First-principles data

BaIn2P2 (P63/mmc) was studied in HSE06, where its theoretical E<sub>g</sub>^dir equals 0.79 eV.
Be2PH (R-3m) was studied in r2SCAN+rVV10, where its compression modulus equals 83 GPa.
copper(II) telluride (CuTe) (Fm-3m) was studied in r2SCAN+rVV10, from the Fermi surface, where its mean plasma frequency equals 7.81 eV.
Within r2SCAN, the Nb<sub>2</sub>Ni (211) surface (I4/mcm) (spin polarization neglected) is found to have an electron work function of 4.29 eV.
Li<sub>15</sub>Mg<sub>9</sub>Pd<sub>11</sub>AgSn<sub>12</sub> (P3m1) (wavelength: 633, thickness: 10) was studied in PBEsol, for the best-conducting or the mean polarisation, where its lowest plasmon excitation energy (polarization-averaged or polarized along the best-conducting direction) equals 1.97 eV.
Within r2SCAN, ordered BeSe<sub>0.2</sub>S<sub>0.8</sub> (I-4m2) (temperature: 300) is found to have a largest eigenvalue of κ<sub>lat</sub> (r2SCAN, phonon BTE, T = 300 K) of 88.54 W/mK, an average LTC at room temperature excluding isotope scattering, from r2SCAN Boltzmann transport calculations of 82.53 W/mK, a Γ<sub>4ph</sub>/Γ<sub>total</sub> of heat-carrying phonons at room temperature (r2SCAN, BTE) of 4.2 %, a mean free path above which phonons carry half of the heat at room temperature (Boltzmann transport, r²SCAN) of 156.6 nm, a r2SCAN-BTE κ<sub>l</sub> ∥ a at room temperature of 88.54 W/mK and a phonon thermal conductivity along b at room temperature from r²SCAN Boltzmann transport calculations of 88.54 W/mK.
Within r2SCAN, Fe<sub>3</sub>Pd (P4/mmm) is found to have a density of 8.89 g/cc, a formation energy with respect to competing phases of 13 meV/atom, an atomization energy per atom of 4.57 eV/atom and an electronic density of states at the Fermi level N(E<sub>F</sub>) of 0.76 per eV per atom.
Within DD-RSH-CAM with spin-orbit coupling, zinc silicon arsenide (ZnSiAs<sub>2</sub>) (P-4m2) is found to have a theoretical E<sub>g</sub> of 0.73 eV. Measurements on ZnSiAs2 (chalcopyrite, I-42d) find a band gap of 1.74 eV (298 K, pseudodirect).
GaCrVO4Cl (C2/m) was studied in r2SCAN+U, where its largest site-resolved magnetic moment equals 2.46 Bohr magnetons, its saturation magnetization equals 0.00 T and its ferromagnetic stabilization energy relative to the lowest competing magnetic order equals -1 meV per magnetic atom.
Within r2SCAN, CaF2-type platinum dialuminide is found to have a modulus of rigidity of 44.6 GPa and an E-modulus of 121 GPa.
Cs<sub>8</sub>AuTl<sub>6</sub>In<sub>5</sub> (R-3c) (temperature: 300) was studied in Boltzmann equation in PET-MAD, on a structure that the potential relaxed and DFT didn't, where its average phonon broadening relative to mode frequency at room temperature from the BTE with a machine-learning force field equals 7.60 %.
Within r2SCAN, Er<sub>2</sub>Cu<sub>2</sub>In (P4/mbm) is found to have a relative width of the superconducting gap distribution on the Fermi surface (r2SCAN functional) of 40 %, a r2SCAN superconducting coherence length in the clean limit of 271 nm, a clean-limit London penetration depth of 62 nm, a λ<sub>ep</sub>⟨(ħω)²⟩ with the r²SCAN functional of 83 meV² and an ω<sub>log</sub> (r2SCAN) of 10.3 meV.
ZnSb2 (P21/c) (temperature: 300) was studied in derived from AMSET without the carriers' screening of phonons (r2SCAN's bands fitted to HSE06's, with spin-orbit coupling), and from the phonons' Boltzmann equation (r2SCAN+rVV10), where its maximum p-type thermoelectric figure of merit at room temperature (calculated κ<sub>L</sub>) equals 0.13.
Within HSE06, CsBaP (Pnma) is found to have a theoretical E<sub>g</sub>^dir of 1.97 eV and a theoretical band gap including spin-orbit coupling of 1.97 eV.
Within PBEsol, NaCaGa<sub>4</sub>P<sub>4</sub> (P-3m1) is found to have a theoretical E<sub>g</sub> of 0.00 eV.
sodium tetrachlorobismuthate (NaBiCl<sub>4</sub>) (P2/c) was studied in r2SCAN+rVV10, where its volume per atom equals 27.6 Å³/atom.
Within r2SCAN, Sc<sub>4</sub>HfN<sub>5</sub> (I4/m) is found to have a net magnetic moment μ of 0.00 μB per atom.
Within r2SCAN, CaCoIn<sub>4</sub> (Pmma) is found to have a heat of formation of -0.24 eV/atom.
Within r2SCAN+U, Ce3Be3Cr2O12 (Ia-3d) (remark: the crystal is unstable) is found to have an energy released on reaction with ice of 1.89 eV per molecule.
Within phonons alone in r2SCAN, at 300 K, Hf<sub>3</sub>O (P-31m) is found to have an electron MFP at room temperature from r²SCAN of 3.9 nm.
Within strained cells' stresses (r2SCAN+rVV10), zinc diarsenide (ZnAs<sub>2</sub>) (P4<sub>1</sub>2<sub>1</sub>2) (temperature: 600, bands: hse06, carriers: electrons, doping: 19) is found to have a longitudinal modulus used as AMSET input of 112 GPa.
AgBiTi2O6 (R3) was studied in HSE06, where its volume per atom equals 11.9 Å³/atom.
Within r2SCAN, Gd<sub>3</sub>YO<sub>6</sub> (Ia-3) is found to have a volume per atom of 15.5 Å³/atom.
hexagonal lithium peroxide (P6<sub>3</sub>/mmc) was studied in PBE0, where its volume per atom equals 8.0 Å³/atom. In experiments on it, the volume is 8.47 Å³/atom (diffraction).